First-principles data

compound, space group, case, functional, remark, cell volume per atom [Å³ per atom], lab value
HRhS2, Pmn21, -, rVV10, -, 16, -
ZrTiWSi6, P2, -, PET-OMAD-S (machine-learned potential), -, 14, -
Rb2HSeI, P21/m, -, GGA-PBEsol, -, 36, -
AgCuGa2Se4, I-4, P = 6 GPa, DFT-LDA, -, 21, -
ScRh2PtB, P4/mmm, -, WC, -, 14, -
WIr3, Pm-3m, -, MACE-MPA-0 (machine-learned potential), -, 15, WIr3 (P63/mmc): volume = 14.35 Å³/atom (diffraction)
Na2LiInBr2Cl4, P1, +1.6% axial strain in the [100] direction, r2SCAN meta-GGA, -, 27, -
CaSnTe2, P4/mmm, -3% biaxial strain in the (001) plane, r2SCAN meta-GGA, -, 31, -
La4Se3O, Pm-3m, -, DFT-LDA, -, 25, -
Ir5Ni, P4/mmm, -, r2SCAN+rVV10, -, 13, -
SrIn2, P4/nmm, -, SevenNet-0 (machine-learned potential), -, 32, -
GeC, P42/mnm, -, HSE06 hybrid DFT, -, 12, -
VFeSb, F-43m, +1% uniaxial strain along [001], WC, -, 16, -
In3SbTe2, P-3m1, -, r2SCAN meta-GGA, -, 29, -
AgAsN2, I-42d, -, optB88-vdW, -, 13, -
Sn6SiO8, F-43m, P = 2.5 GPa, HSE06 hybrid DFT, -, 18, Sn6SiO8 (P63mc) at ambient pressure: volume = 18.77 Å³/atom (diffraction)
V4FeNi, P4/mmm, -, r2SCAN meta-GGA, doubtful, 13, -
Hf2TiMnAl3, P6mm, -, PET-OMat-S (machine-learned potential), -, 17, -
LiYTe2, P4/mmm, -, vdW-DF3-opt1, -, 28, -
Hf5Pt3, P-4m2, +1% axial strain in the [001] direction, r2SCAN meta-GGA, -, 19, -
LaTi2Ni, P4/mmm, -, HSE06 hybrid DFT, -, 19, -
Zn6MgS6Se, R3m, -, r2SCAN+rVV10, -, 20, -
TaNbAs2P2, P1, -, GGA-PBEsol, -, 17, -
Nb2VB4, Immm, -, r2SCAN meta-GGA, -, 10, -
Co2FeSi, Fm-3m, +2.25% biaxial strain in the (001) plane, HSE06 hybrid DFT, -, 11, -
ordered In0.6Al0.4P0.2Sb0.8, R3m, -, r2SCAN+SOC, -, 31, -
ordered TiSiTe0.5Se0.5, P4mm, -, r2SCAN-L, doubtful: it relaxed to a cell whose proportions differ from the given one's by over 8%, 19, -
HgIn4Sb4S, R3m, +1% axial strain in the [1-100] direction, HSE06 hybrid DFT, -, 34, -
TaFeNiAl, I-4m2, -, SevenNet-0 (machine-learned potential), -, 13, -
RbAuC2, P42/mmc, -, GGA-PBEsol, -, 26, -
Mg2Zn4S5Se, Pmm2, -, GGA-PBEsol, -, 17, -
CdZn5S4Se2, P3m1, P = 1 GPa, GGA-PBEsol, -, 21, -